First-principles data

Task: estimate the revTPSS result for orthorhombic intermetallic Sc3Mg2Tc (Cmmm, No. 65).
Answer: net moment 0.00 μB per atom

Q: What does GGA-PBEsol give for hexagonal intermetallic SrCuBi (P63/mmc, No. 194)?
A: The theoretical band gap is 0.00 eV.

Q: What does r²SCAN give for the (301) surface of HfZr4O (C2/c)?
A: The work function is 3.12 eV.

Task: estimate the r2SCAN+U result for LaCr3(BO3)4 (R32).
Answer: shear modulus 71 GPa and Young's modulus 188 GPa

Task: estimate the Meep, on r2SCAN result for orthorhombic intermetallic Y2CdPb3 (Cmmm, No. 65).
Answer: wire-grid extinction ratio at 248 nm 23.5 dB and wire-grid transmittance at 248 nm 48 %

Q: What does r2SCAN+rVV10 give for rhombohedral ordered Bi2Te2.5Se0.5 (R-3m, No. 166)?
A: The volume is 34.0 Å³ per atom.

Q: What does r2SCAN+rVV10 give for orthorhombic barium manganese sulfide BaMnS2 (Pnma, No. 62)?
A: The energy of formation is -1.83 eV per atom.

Q: What does r²SCAN give for TmNbO4 (C2/c)?
A: The lattice thermal conductivity along a at 300 K by the Boltzmann equation in r2SCAN is 5.73 W/(m K), the lattice thermal conductivity along b at 300 K by the Boltzmann equation in r2SCAN is 4.25 W/(m K), the lattice thermal conductivity along c at 300 K by the Boltzmann equation in r2SCAN is 5.52 W/(m K), the free path beyond which half of the heat is carried at 300 K by the Boltzmann equation in r2SCAN is 20.6 nm, the mean lattice thermal conductivity with one isotope of each element at 300 K by the Boltzmann equation in r2SCAN is 5.20 W/(m K) and the share of the heat-carrying phonons' scattering that is by four-phonon collisions at 300 K by the Boltzmann equation in r2SCAN is 6.5 %.

Task: estimate the r²SCAN result for cubic intermetallic Mn24Al5 (I-43m, No. 217).
Answer: energy of formation -0.05 eV per atom

Q: What does r2SCAN+rVV10, with independent particles give for Hg2In5Te2 (Cmce)?
A: The film's extinction coefficient k at 193 nm is 1.76 and the film's refractive index n at 193 nm is 0.55.

Q: What does Boltzmann equation in r2SCAN+rVV10 give for monoclinic zinc aluminum telluride Zn3Al2Te6 (C2, No. 5) (temperature: 300)?
A: The mean lattice thermal conductivity in r2SCAN with dispersion forces at 300 K is 5.53 W/(m K), the lattice thermal conductivity in its worst direction at 300 K by the Boltzmann equation in r2SCAN is 5.16 W/(m K), the ratio of the best direction's lattice thermal conductivity to the worst's at 300 K by the Boltzmann equation in r2SCAN is 1.14, the mean width of the phonons, as a share of their frequency, at 300 K by the Boltzmann equation in r2SCAN is 1.00 % and the share of the lattice thermal conductivity that is tunnelling between modes at 300 K by the Boltzmann equation in r2SCAN is 1.11 %.

Q: What does HSE give for monoclinic Cu2Ga2Te3S (C2, No. 5)?
A: The theoretical least direct gap is 1.45 eV, the theoretical band gap with spin-orbit coupling is 1.30 eV, the density is 5.61 g/cm³ and the energy above competing phases is 29 meV/atom.

Q: What does HSE give for monoclinic RbCO2N5 (Cc, No. 9)?
A: The theoretical least direct gap is 4.19 eV and the theoretical band gap with spin-orbit coupling is 4.19 eV.

Task: estimate the r²SCAN result for the (100) face of monoclinic cobalt germanide Co2Ge3 (C2/c, No. 15).
Answer: surface energy 1.20 J/m²

Q: What does r²SCAN give for tetragonal intermetallic Ti2Nb5 (I4/mmm, No. 139)?
A: The net moment is 0.00 μB per atom.

Q: What does r2SCAN+rVV10, harmonic give for hexagonal Sc4SiTe3 (P63/mmc, No. 194) (element: Te)?
A: The root-mean-square displacement of Te along one axis at 298 K by r2SCAN with dispersion forces is 0.0827 Å.

Task: estimate the r2SCAN+U result for rhombohedral calcium vanadium oxide CaVO2 (R-3m, No. 166).
Answer: free path beyond which half of the heat is carried at 300 K by the Boltzmann equation in r2SCAN+U 50.5 nm and share of the heat-carrying phonons' scattering that is by four-phonon collisions at 300 K by the Boltzmann equation in r2SCAN+U 5.3 %

Task: estimate the r²SCAN result for rhombohedral scandium hafnium nitride Sc3Hf5N8 (R-3m, No. 166).
Answer: contrast of the reflectance between polarisations at 633 nm 1 points and redness a* less yellowness b* -59.6

Q: What does Boltzmann equation in r2SCAN give for rhombohedral molybdenum nitride Mo3N2 (R-3m, No. 166) (remark: without scattering by electrons; metallic, and in good metals electrons carry most of the heat; the lattice part leaves out scattering by electrons, so may be too high)?
A: The ratio of the best direction's lattice thermal conductivity to the worst's at 300 K by the Boltzmann equation in r2SCAN is 1.48, the lattice thermal conductivity in its worst direction at 300 K by the Boltzmann equation in r2SCAN is 17.41 W/(m K) and the mean lattice thermal conductivity in r2SCAN at 300 K is 23.01 W/(m K).

Task: estimate the r²SCAN result for hexagonal thorium indium carbide Th3InC2 (P63/mmc, No. 194).
Answer: energy of formation -0.43 eV per atom

Task: estimate the r2SCANh result for hexagonal BaAl2O4 (P63, No. 173).
Answer: theoretical band gap 5.60 eV
Measurements on it find an optical gap of 6.5 eV (roughly, at 10 K, by ultraviolet excitation spectroscopy, on a powder).

Task: estimate the HSE result for Zn5TeSe4 (I-4m2).
Answer: theoretical least direct gap 1.99 eV, density 5.26 g/cm³ and energy above competing phases 14 meV/atom

Task: estimate the r2SCAN+rVV10 result for rhombohedral yttrium bismuth selenide YBiSe3 (R3m, No. 160).
Answer: density 6.22 g/cm³, energy above competing phases 36 meV/atom and cohesive energy 4.28 eV/atom

Task: estimate the r2SCAN+rVV10 result for Ti2NbBi (P42/mmc).
Answer: largest atomic moment 0.61 μB, magnetisation 0.27 T, size of the spin polarisation at Fermi level 36 % and lead of parallel spins over the best other order 14 meV per magnetic atom